DFT results

| Crystal | Space group | System | Theory | Remark | Result | experimental value |
|---|---|---|---|---|---|---|
| GaInO4Zn | R3m | +1.5% (11-20) biaxial strain | HSE06 hybrid DFT | - | theoretical smallest valence-to-conduction band gap at the same k-point 2.805 eV | unstrained GaInO4Zn (R-3m): band gap = 3.5 eV (single crystal) |
| Cs2CuTe2 | C2/m | - | GGA-PBEsol | - | theoretical electronic band gap 0.0 eV | - |
| Sc8AsP3Te4 | R-3m | on the lattice of Sc8AsP3Se4 | r²SCAN+SOC | - | N(E) within ~0.4 eV of EF 0.375 states/eV per atom | - |
| AlCdPS | R3m | - | PET-OMAD-S (machine-learned potential) | - | ΔHf -0.6 eV/atom | - |
| HfSi4Ta2Ti | Pmmm | - | rMS-RPBEl | - | theoretical electronic band gap 0.0 eV | - |
| PtSiZr | Pnma | +1% strain applied along the [001] axis | r2SCAN meta-GGA | - | a 6.616 Å; unit cell dimension b 3.899 Å; c-axis length 7.640 Å; ρ 10.60 g/cc; mean nearest-neighbor separation 2.581 Å; shortest Pt nearest-neighbour distance 2.490 Å | PtSiZr (Pnma): a = 6.597, b = 3.902, c = 7.539 Å (quoted from experiment, on the paper's own axes) |
| SeZn | - | input structure in space group R3m | r²SCAN-L | - | energy difference ΔE vs. the rock salt (B1) structure -307.9 meV per atom | - |
| InNb2O6 | C2/m | - | SevenNet-0 (machine-learned potential) | - | atomic volume 14 Å³ per atom | - |
| GaNi5P | P4/mmm | biaxially strained by +1.6% in the (100) plane, cell otherwise fixed | HSE06 hybrid DFT | - | theoretical electronic band gap 0.0 eV | - |
| C5NbSi3W | P3m1 | - | PET-OMat-S (machine-learned potential) | without LO-TO splitting | highest Γ-point phonon frequency 803 cm-1 | - |
| Li2MnSe4Si | I-42m | biaxially strained by +2.25% in the (001) plane, cell otherwise fixed | GGA-PBEsol | - | net spin moment 0.6 μB per atom | - |
| Hf2S5SeZr | P3m1 | - | rev-vdW-DF2 | doubtful: two programs disagree under rev-vdW-DF2 | theoretical electronic band gap 0.4 eV | - |
| AsOSe | I4/mmm | - | GGA-PBEsol | - | atomic volume 16 Å³ per atom | - |
| Be2Hg3Se2Te3 | R3m | - | HSE06 hybrid DFT | - | theoretical electronic band gap 0.5 eV | - |
| CoY | Cmcm | - | mBEEF | - | atomic volume 20 Å³ per atom | - |
| Co2Mn3Ni4Pt3 | P2/m | - | r2SCAN meta-GGA | - | N(E) within ~0.4 eV of EF 0.766 states/eV per atom; spin polarization near the Fermi level -43.38 %; highest spin moment of any atom 3.726 μB | - |
| Br4Cl2Ga2Pd | I4/mmm | - | r2SCAN meta-GGA | doubtful | hole effective mass (harmonic mean over directions) 1.018 m0 | - |
| Co2NiCu2 | C2/m | - | EAM (force field) | - | B0 148 GPa | - |
| CdHfN2 | I41/amd | - | WC | - | B0 192 GPa | - |
| ordered CdSe0.2Te0.8 | I-4m2 | - | GGA-PBEsol | - | B0 43 GPa | - |
| AlGaN2Ti6 | Amm2 | - | SevenNet-0 (machine-learned potential) | - | B0 132 GPa | - |
| Al5P3As2 | C2 | - | GGA-PBEsol | - | ΔHf -0.5 eV/atom | - |
| LiBaTeF | P4/nmm | - | HSE06 hybrid DFT | - | ΔHf -2.5 eV/atom | - |
| C2CaGeO6 | R-3 | same cell size and shape as CaSnC2O6 | r2SCAN meta-GGA | - | lowest photon energy hν with α ≥ 10 μm⁻¹ 4.131 eV; optical reflectance for 589 nm light 10.18 %; n(589 nm) 1.937; k (589 nm) 0.000; n(193 nm) 1.883; k (193 nm) 0.862 | - |
| Ge2Si7Sn5 | R3m | - | r2SCAN meta-GGA | doubtful: the gap is so narrow that the bands may be crossed or inverted | theoretical smallest valence-to-conduction band gap at the same k-point 0.051 eV | - |
| La2TaNbN4O2 | Pm | - | r2SCAN meta-GGA | doubtful | hole effective mass (harmonic mean over directions) 1.489 m0 | - |
| U2RhTl8 | P4/mmm | - | GGA-PBEsol | - | minimum optical phonon frequency ω_min at the Γ point (imaginary modes negative) -79.17 cm-1 | - |
| AlCu2GaSSe3 | P1 | - | rSCAN | doubtful: it includes the strain energy of another functional's geometry | ΔHf -0.7 eV/atom | - |
| In2S2Te | R3m | -2.25% strain applied along the [0001] axis | HSE06+D3(BJ) | - | theoretical electronic band gap 0.0 eV | - |
| Na2LaRuO6 | Fm-3m | - | MACE-MPA-0 (machine-learned potential) | without LO-TO splitting | highest Γ-point phonon frequency 756 cm-1 | - |
| Al7AsSb6 | I-4m2 | - | PET-OMAD-S (machine-learned potential) | without LO-TO splitting | highest Γ-point phonon frequency 341 cm-1 | - |
| Fe2InSi | P4/mmm | ferromagnetic order | DFT-LDA | - | N(E) within ~0.4 eV of EF 1.013 states/eV per atom; spin polarization near the Fermi level -34.36 %; highest spin moment of any atom 0.623 μB | - |